Computed values

We ran GFN1-xTB (tight binding) on 4H-Si and found that its shear modulus (VRH average) is 45.79 GPa, its aggregate Young's modulus Y (VRH) is 116.1 GPa, its c11 is 150.9 GPa, its c12 is 55.32 GPa, its c13 is 42.97 GPa and its c33 is 166.6 GPa. In experiments on Si (Fd-3m), the Young's modulus is 169 GPa (single crystal, bulk crystal). In experiments on Si (phase not stated), the shear modulus is 66.5 GPa (isotropic average).
We ran vdW-DF2 on NaIO2F2 [Cmcm] and found that its atomic volume is 16.2 Å^3/atom. When NaIO2F2 (Cmcm) is measured, the volume is 15.43 Å³/atom (293 K, diffraction).
When ordered Hf0.25Ti0.75O2 [P2] (ε_biax = +1.5% in the (001) plane) is calculated with GGA-PBE, the atomic volume is 11.2 Å^3/atom.
We ran SevenNet-l3i5 (machine-learned potential) on IrNiCu4Ga4 [P4mm] (-2.25% strain along [001], no Poisson relaxation) and found that its strain energy per atom is 3.981 meV atom⁻¹ and its stress along the uniaxial loading direction (positive for tension) is -4.500 GPa.
We ran SevenNet-0 (machine-learned potential) on YTiSi [P4/nmm] and found that its formation energy per atom is -0.70 eV per atom.
When Hf4CN3 [C2/m] (ordered C2/m structure with 46% unlike-atom pairs) is calculated with r²SCAN, the formation energy per atom is -1.84 eV per atom.
We ran r²SCAN on MgCdZnO3 [Cm] (ε_biax = +1.5% in the (001) plane) and found that its atomic volume is 13.4 Å^3/atom.
When Al4PN3 [Cm] is calculated with GGA-PBEsol, the incompressibility is 151 GPa.
When a 2D slab of AgGaSSe (lattice fixed to that of InGaSSe) is calculated with PET-OMat-S (machine-learned potential) (remark: without LO-TO splitting), the highest-frequency Γ mode without LO–TO splitting is 247 cm⁻¹.
When HfSSe [P3m1] is calculated with r²SCAN (remark: doubtful: it includes the strain energy of another functional's geometry), the formation energy per atom is -1.68 eV per atom.
We ran rev-vdW-DF2 on K2WCl6 [Fm-3m] (ε_biax = -0.5% in the (001) plane) and found that its electronic density of states near the Fermi level (within about 0.2 eV) is 1.113 states/eV per atom.
We ran AM05 on SnSi2Ge3 [I-4m2] and found that its lowest optical phonon frequency at Γ (imaginary shown as negative) is 63.79 cm⁻¹.
We ran HSE on RbYCdN2 [Ima2] (remark: doubtful: it includes the strain energy of another functional's geometry) and found that its relative energy vs. P-4m2 ordering is 101.2 meV atom⁻¹.
We ran PBE+D3(BJ) on GaB5N3P3 [Amm2] (at a pressure of 0.5 GPa) and found that its electronic density of states near the Fermi level (within about 0.4 eV) is 0.023 states/eV per atom.
When TiO2(B) (+3.6% strain along [010], no Poisson relaxation) is calculated with GFN1-xTB (tight binding), the strain energy per atom is 9.033 meV atom⁻¹ and the stress along the uniaxial loading direction (positive for tension) is 7.134 GPa.
When SrPbSn2O6 [P4/mmm] is calculated with SevenNet-0 (machine-learned potential), the formation energy per atom is -1.81 eV per atom.
We ran GGA-PBEsol on Pb3SnTi2O9 [Cmmm] and found that its atomic volume is 12.6 Å^3/atom.
When Zr2CN [R-3m] is calculated with WC, the electronic density of states near the Fermi level (within about 0.4 eV) is 0.258 states/eV per atom.
We ran PET-OMat-S (machine-learned potential) on C15 ZrMn2 [Fd-3m] and found that its formation energy per atom is -0.24 eV per atom. In experiments on ZrMn2 (P63/mmc), the formation enthalpy is -66.6 kJ/mol, or -0.2301 eV/atom (high-temperature drop calorimetry).
When InBNP [P-6m2] is calculated with DFT-LDA, the incompressibility is 74 GPa.
When Ni2AuIn3 [Cmmm] (ε_[010] = +1%, uniaxial) is calculated with PET-OMat-S (machine-learned potential), the atomic volume is 19.4 Å^3/atom.
When HfTi3Se8 [P-43m] (on the lattice of HfZr3Se8) is calculated with GGA-PBE (remark: doubtful: the gap is so narrow that the bands may be crossed or inverted), the calculated band-gap energy is 0.11 eV.
We ran WC on Fe4CoNi2 [R-3m] (remark: doubtful: it includes the strain energy of another functional's geometry) and found that its formation energy per atom is 0.03 eV per atom.
When AgNaBr2 [R-3m] (lattice fixed to that of AgNaCl2) is calculated with GGA-PBEsol, the average nearest-neighbour interatomic distance is 2.754 Å and the Br-site bond length averaged over the 6 nearest neighbours is 2.763 Å.
When CoNiSi4 [R-3m] (ε_biax = -1.6% in the (0001) plane) is calculated with GFN1-xTB (tight binding), the strain energy per atom is 4.781 meV atom⁻¹ and the average in-plane normal stress (+ tensile, − compressive) is -3.131 GPa.
When TlMnF3 [Pm-3m] (+2.25% uniaxial strain along [001], other dimensions held) is calculated with GGA-PBE, the directional harmonic mean hole mass ⟨1/m_h*⟩⁻¹ is 3.321 m_0, the maximum local spin moment is 4.415 μ_B, the strain energy per atom is 1.780 meV atom⁻¹ and the stress along the uniaxial loading direction (positive for tension) is 2.001 GPa. In experiments on unstrained TlMnF3 (Pm-3m), the ordered moment is 4.9 μB (for Mn, neutron powder diffraction).
When SrCuNiAs2 [I-4m2] (ε_biax = +2.25% in the (110) plane) is calculated with GGA-PBE, the electronic density of states near the Fermi level (within about 0.2 eV) is 0.472 states/eV per atom.
When a 2D slab of ordered W0.5Mo0.5S2 is calculated with HSEsol, the calculated minimum direct band gap is 2.411 eV.
We ran rev-vdW-DF2 on a 2D slab of NbSe2 (uniaxial strain of +1% parallel to the shortest primitive vector) and found that its work function is 5.12 eV.
We ran HSE on NaI [Fm-3m] and found that its calculated band-gap energy is 4.68 eV. In experiments on NaI (Fm-3m), the band gap is 5.8 eV.
We ran r2SCAN+D3(BJ) on In6TeSe2S3 [Cm] (-3.6% uniaxial strain along [100]) and found that its directional harmonic mean hole mass ⟨1/m_h*⟩⁻¹ is 0.270 m_0.
We ran GGA-PBE on a sheet of Mo2SeS3 (+1.6% uniaxial strain along a shortest lattice vector, other dimensions held) and found that its E_vac − E_CBM is 4.03 eV.